N12 gives CaMn2Bi2 intermetallic (space group P-3m1) (remark: not the ground state; doubtful: it relaxed to a cell whose proportions differ from the given one's by over 8%) a density of states N(E) averaged over approximately EF ± 0.2 eV of 1.247 states/eV per atom, a DOS spin polarization near EF of -46.66 % and a largest local magnetic moment (spin contribution) of 2.959 μ_B. In the lab, it shows an ordered moment of 3.85 μB (trigonal CaAl2Si2-type, for Mn, neutron diffraction).

DFT-LDA predicts that PdSe (palladium(II) selenide) (space group P63/mmc) has a density of states N(E) averaged over approximately EF ± 0.2 eV of 0.473 states/eV per atom and a total energy with respect to the R-3m structure of -48.78 meV/atom.